Simulation summary

Compound  Space group  Case  Theory  Remark  Result  observed
Ge2STe3  #8  on the lattice of Si2STe3  rVV10  -  calculated band gap 0.0 eV  -
Bi3FeO  #221  -  GGA-PBEsol  not the ground state  lowest optical phonon at the zone centre (negative if imaginary) -99.79 cm⁻¹  -
NaGaSn  #194  -  LDA  -  density of states within about 0.2 eV of the Fermi level 0.100 states/eV per atom  -
Fe3Pd2  #139  -  rMS-RPBEl  -  volume 13 Å³/atom  -
TiSe  P63/mmc  -0.5% uniaxial strain along [0001]  PBEsol+D3(BJ)  without LO-TO splitting  highest zone-center phonon 296 cm-1  -
LaSn  #11  -  SevenNet-l3i5 (machine-learned potential)  -  volume 32 Å³/atom  -
Mo2VC  #194  -  SCAN+rVV10  -  magnetic moment 0.2 μB/atom  -
MgAlGaO4  #74  -  GGA-PBEsol  -  formation energy -2.6 eV/atom  -
In6GaP2As5  R3m  -  GGA-PBEsol  -  elastic constant C44 25.58 GPa; Poisson's ratio (Hill average) 0.292; Vickers hardness (empirical estimate) 4.338 GPa; longitudinal speed of sound in a polycrystal 4.284 km/s; transverse speed of sound in a polycrystal 2.322 km/s; elastic Debye temperature 258.4 K  -
white elemental phosphorus  #2  at 1.5 GPa  PET-MAD-S 1.6+D3(BJ) (machine-learned potential)  -  volume 23 Å³/atom  P (P-1) at ambient pressure: volume 26.47 Å³/atom (158 K, diffraction)
Os2Se5  C2/m  -  GGA-PBEsol  -  formation energy 0.2 eV/atom  -
TiNbSi4  #22  -  HSE  -  formation energy -0.6 eV/atom  -
NaHS (sodium bisulfide)  #87  +1.2% biaxial strain in the (001) plane  G0W0+BSE  -  refractive index at 589 nm with excitons 1.954  -
BaSbO3  #148  -1.5% biaxial strain in the (11-20) plane  r²SCAN  without LO-TO splitting  highest zone-center phonon 619 cm-1  unstrained BaSbO3 (breathing-distorted cubic perovskite, Fm-3m): highest zone-centre phonon 672 cm⁻¹ (powder, Raman scattering)
Pb4SnS4Se  #166  -  r²SCAN  doubtful  electron effective mass 0.15 m_e  -
InGa4AlP6  P3m1  -  r²SCAN  doubtful  lattice thermal conductivity along the c axis at 300 K 25.86 W/(m K)  -
Cu4SnP10  R3m  -  r²SCAN  -  calculated smallest direct gap 0.995 eV  -
Mo5S6Se4  #8  -  GFN1-xTB (tight binding)  doubtful: it relaxed to a cell whose proportions differ from the given one's by over 8%  hole mass (harmonic mean over directions) 1.171 m_e  -
Hf3SeS5  R3  -  optPBE-vdW  -  electron effective mass 0.60 m_e  -
ScNi2Si  #194  -  r2SCAN-L  -  formation energy -0.7 eV/atom  -
AuCuZn4  #12  -  HSE  -  formation energy -0.1 eV/atom  -
La3As2S  #164  -  HSE  -  formation energy -2.0 eV/atom  -
IrInO4  #14  -  GGA-PBEsol  without LO-TO splitting  highest zone-center phonon 706 cm-1  -
FeB (iron monoboride)  #63  -  LDA  -  density of states within about 0.2 eV of the Fermi level 0.814 states/eV per atom; mean Fermi velocity 2.712 10⁵ m/s; spin polarisation near the Fermi level -46.51 %; largest spin moment on one atom 1.396 μB  FeB (Pnma): ordered moment 1.1 μB (for Fe, 4 K, magnetisation)
ScNiSn  #186  -  SG4  -  density of states within about 0.2 eV of the Fermi level 0.712 states/eV per atom  -
NaLiS  F-43m  -  GGA-PBEsol  -  calculated smallest direct gap 3.056 eV  -
MnS (manganese monosulfide)  #119  -  r²SCAN  -  largest spin moment on one atom 4.268 μB  MnS (α, Fm-3m): ordered moment 5 μB (for Mn, low temperature, neutron diffraction)
TiTa4  #166  -1.2% biaxial strain in the (0001) plane  mBEEF  -  density of states within about 0.2 eV of the Fermi level 1.473 states/eV per atom; energy relative to the unstrained cell 4.569 meV/atom; mean in-plane stress, positive in tension -3.098 GPa  -
Ag2Fe2SeTe3  #5  -  r²SCAN  not the ground state  volume 28 Å³/atom  -
LuScV2O8  #119  -  r2SCAN+D3(BJ)-ATM  without LO-TO splitting  highest zone-center phonon 945 cm-1  -
zinc-blende SiGe  -  +1% biaxial strain in the (111) plane  HSEsol  -  calculated smallest direct gap 2.239 eV  -
BaMgIn2  #225  -  LDA  -  volume 28 Å³/atom  -